Simulation summary

[rev-vdW-DF2] ordered W0.25Mo0.75S0.75Te1.25 [Pm, no. 6], +0.8% (001) biaxial strain: electron effective mass m* = 0.69 m_e
[PBEsol] SrZnTaO4 [I4mm, no. 107]: volume = 13.8 A^3/atom
[PBE] Ba2RuTaO6 [P4/mmm, no. 123]: magnetization M = 0.12 μ_B/atom
[LDA] ZrGeO4 (zirconium germanate) [Pmn21, no. 31], +3% biaxial strain in (100), no Poisson relaxation: electron effective mass m* = 0.36 m_e
[SevenNet-l3i5 (machine-learned potential)] LuAl3O6 [R3, no. 146]: volume = 9.7 A^3/atom
[PBEsol] Al6P5As [P-4m2, no. 115], pressure: 1 GPa: lowest zone-center optical phonon frequency (negative if imaginary) = 75.79 cm⁻¹
[PW91] InBN2 [R-3m, no. 166]: volume = 9.1 A^3/atom
[r2SCAN+D4] MgLa2O4 [I4/mmm], +1.5% shear strain between [110] and [001]: calculated band gap Eg = 2.88 eV
[LAK] TaSSe [R3m, no. 160]: average DOS within approximately ±0.2 eV of the Fermi level = 0.737 states/eV per atom, Fermi velocity averaged over the Fermi surface = 2.716 10⁵ m/s
[PBEsol] PtIrSi2 [Pm]: ΔHf = -0.79 eV/atom
[r²SCAN] CrNi3 [R-3m, no. 166], -3.6% (0001) biaxial strain: calculated band gap Eg = 0.00 eV
[vdW-DF-cx] Ge5Si7 [P3m1, no. 156] (remark: doubtful: it includes the strain energy of another functional's geometry): ΔHf = 0.04 eV/atom
[PBEsol] ordered Cd0.5Zn0.5Se [P63mc, no. 186]: density = 5.522 g/cc, mean distance to the closest neighbouring atom = 2.494 Å, a-axis length = 4.130 Å, lattice constant c = 13.67 Å, ⟨d⟩ from the Cd site to its 4 NNs = 2.605 Å
[PBEsol] Mo2N [I41/amd], -1% biaxial strain in the (001) plane: ε⊥ (normal to the (001) plane) = 1.023 %
[PBEsol] Cu10Hg2Sb4S13 [I-42m, no. 121], +2% biaxial strain in (001), no Poisson relaxation: mean distance to the closest neighbouring atom = 2.323 Å, shortest bond length from Cu to its first coordination sphere = 2.255 Å, longest Cu–neighbour distance in the first coordination sphere = 2.320 Å
[PBE+U] Ti2Mn6AgO13 [R-3, no. 148]: ΔHf = -2.25 eV/atom
[PBE] TiPbCSn [P3m1, no. 156]: density = 7.470 g/cc, mean distance to the closest neighbouring atom = 2.427 Å, a-axis length = 3.478 Å, lattice constant c = 16.37 Å, Ti-site bond distance averaged over the first neighbor shell = 2.968 Å
[PBEsol+SOC] TiW [Cmmm, no. 65]: average DOS within approximately ±0.2 eV of the Fermi level = 1.383 states/eV per atom, Fermi velocity averaged over the Fermi surface = 3.864 10⁵ m/s
[LDA] PbZnS2 [P3m1, no. 156]: stiffness matrix element C11 = 74.63 GPa, stiffness matrix element C12 = 34.72 GPa, stiffness matrix element C13 = 29.54 GPa, stiffness matrix element C33 = 81.21 GPa, stiffness matrix element C44 = -44.26 GPa
[PBEsol] zeta′-Au5Sn, +0.75% (0001) biaxial strain (remark: doubtful: the k-mesh, or the interpolation on it, may be too coarse): volume = 18.2 A^3/atom; vs experiment: unstrained Au5Sn (R32): volume 17.88 Å³/atom (diffraction)
[MACE-MPA-0 (machine-learned potential)] KBiO2 [R-3m, no. 166]: Hill shear modulus = 34.23 GPa, E_VRH = 87.73 GPa, stiffness matrix element C11 = 128.0 GPa, stiffness matrix element C12 = 45.40 GPa, stiffness matrix element C13 = 37.99 GPa, stiffness matrix element C33 = 106.8 GPa
[PBEsol] BAlAsSb [Pmm2]: volume = 20.6 A^3/atom
[MACE-MPA-0 (machine-learned potential)] Hf2Zr3N5 [I4/mmm]: volume = 12.0 A^3/atom
[PBE] PtZrP2 [P4/nmm]: ΔHf = -0.78 eV/atom
[HSE06] ZrSi2Ge3 [P3m1, no. 156]: calculated lowest direct bandgap = 0.862 eV
[PBE] AlTaO4 (aluminum tantalate) [I41md, no. 109]: hole effective mass (harmonic mean over directions) = 1.877 m_e
[PBE] Zn4SeTe3 [R3m]: ΔHf = -0.51 eV/atom
[LDA] TaVO5 [Cmcm, no. 63], pressure: 2 GPa: calculated band gap Eg = 1.20 eV
[r²SCAN] TaN [P63/mmc], on the lattice of MoN: average DOS within approximately ±0.2 eV of the Fermi level = 0.255 states/eV per atom
[HSE06@PBE] ordered AlP0.8As0.2 [I-4, no. 82], +2.4% strain applied along the [001] axis: calculated lowest direct bandgap = 2.535 eV
[PBEsol] Ta2O5 (tantalum pentoxide) [Pmmn, no. 59], uniaxial strain ∥ [001]: +1.5%, transverse dimensions constant (remark: doubtful): hole effective mass (harmonic mean over directions) = 2.268 m_e
[PBE+SOC] ordered Na0.5Li0.5MgPdH3 [P-3m1, no. 164]: ΔHf = -0.22 eV/atom